Computed values

* In2PAs (P-4m2), at 2 GPa: GGA-PBEsol lowest optical phonon frequency at Γ (imaginary shown as negative) 51.51 cm-1
* InGaNAs (Pmm2): HSEsol calculated band-gap energy 0.00 eV
* LiAlO2 (P41212), +1% biaxial strain in the (001) plane: PET-OMAD-S (machine-learned potential) total energy per atom referenced to zero strain 0.998 meV/atom, ⟨σ_∥⟩ (tension positive) 1.512 GPa
* SnSSe (Cm), -2% biaxial strain in the (001) plane: PET-OMat-S+D3(BJ) (machine-learned potential) cell volume per atom 23.7 Å³ per atom
* NaNbN2 (R-3m), +2% uniaxial strain along [1-100]: r²SCAN total energy per atom referenced to zero strain 5.658 meV/atom, uniaxial tensile stress (negative in compression) 7.719 GPa
* trigonal Li2ZrF6: RPBE (remark: doubtful) reciprocal of the direction-averaged inverse hole effective mass 2.283 m_e
* hexagonal ReB2: r²SCAN DOS within ~0.2 eV of E_F 0.195 states/eV per atom, T_m 2542 K; vs expt.: melting point = 2673 K (thermal analysis)
* Ga3PAs2 (Cc), ε_biax = +0.75% in the (010) plane: r²SCAN d_max from P to its first coordination shell 2.393 angstrom, ε_zz (z normal to the (010) plane) -0.367 %
* Ag5CuSn2 (Pm), -0.5% uniaxial strain along [100]: GGA-PBE DOS within ~0.2 eV of E_F 0.253 states/eV per atom
* Zn2SbBr (R-3m): TPSS DOS within ~0.2 eV of E_F 0.260 states/eV per atom, average v_F 7.966 10⁵ m/s
* CrN (I4/mmm), ε_biax = +1% in the (001) plane: GGA-PBEsol unit-cell parameter a 2.913 angstrom, c-axis lattice parameter 4.048 angstrom, ρ_calc 6.381 g/cm³, average distance from each atom to its closest neighbor 2.024 angstrom, d_min(Cr–first shell) 2.024 angstrom, d_max from Cr to its first coordination shell 2.060 angstrom; vs expt.: unstrained CrN (fcc, Fm-3m): density = 6.12 g/cm³
* PbTiO3 (Amm2): PBE0 calculated lowest direct band-gap energy E_dir 4.311 eV
* Co2Pd (P-3m1): GGA-PBE heat of formation 0.08 eV per atom
* L12 NiPd3, in the Al3Ni lattice: DFT-LDA (remark: doubtful) average v_F 2.518 10⁵ m/s
* Ga5P2As2Sb (I-4m2), +3.6% (001) biaxial strain, out-of-plane dimension fixed: GFN1-xTB (tight binding) total energy per atom referenced to zero strain 24.42 meV/atom, ⟨σ_∥⟩ (tension positive) 4.106 GPa
* NaLiBa6N2 (P-6m2): r²SCAN calculated band-gap energy 0.00 eV